First-principles data

formula & space group & system & theory & remark & result & experiment \\
\hline
3C-SiC & F-43m & +1% biaxial strain in the (111) plane & PET-OMAD-S (machine-learned potential) & - & energy relative to the unstrained cell 3.560 meV/atom; mean in-plane stress, positive in tension 5.390 GPa & - \\
fluorite-type cobalt disilicide & - & - & GFN1-xTB (tight binding) & without LO-TO splitting & highest zone-center phonon 336 cm-1 & - \\
vacancy-ordered double perovskite cesium tin(IV) chloride & #225 & +2.4% biaxial strain in the (001) plane & r2SCAN meta-GGA & - & density 3.360 g/cm³; mean distance to the nearest neighbour 2.735 Å; shortest distance from Cs to its first shell of neighbours 3.716 Å; longest distance from Cs to its first shell of neighbours 3.797 Å; strain normal to the (001) plane -2.254 % & - \\
CaCH2O3Cl & C2/m & - & DFT (PBEsol) & - & volume 11.6 Å³/atom & volume = 11.88 Å³/atom (diffraction) \\
Heusler TiFe2Sn & Fm-3m & -1% biaxial strain in the (001) plane & DFT (PBEsol) & - & energy relative to the unstrained cell 3.586 meV/atom; mean in-plane stress, positive in tension -4.080 GPa & - \\
BAlAs$_{2}$ & #164 & - & PBEsol+D3(BJ) & - & density of states within about 0.2 eV of the Fermi level 0.363 states/eV per atom; mean Fermi velocity 9.039 10⁵ m/s & - \\
Zn$_{2}$CdS$_{3}$ & #156 & -0.8% biaxial strain in the (0001) plane & DFT (PBEsol) & - & lattice constant a 3.853 Å; lattice constant c 19.40 Å; density 4.519 g/cm³; mean distance to the nearest neighbour 2.345 Å; shortest distance from S to its first shell of neighbours 2.305 Å; longest distance from S to its first shell of neighbours 2.504 Å & - \\
AlCuTi$_{2}$ & #65 & +3.6% uniaxial strain along [100] & PET-OMat-S (machine-learned potential) & - & volume 15.4 Å³/atom & - \\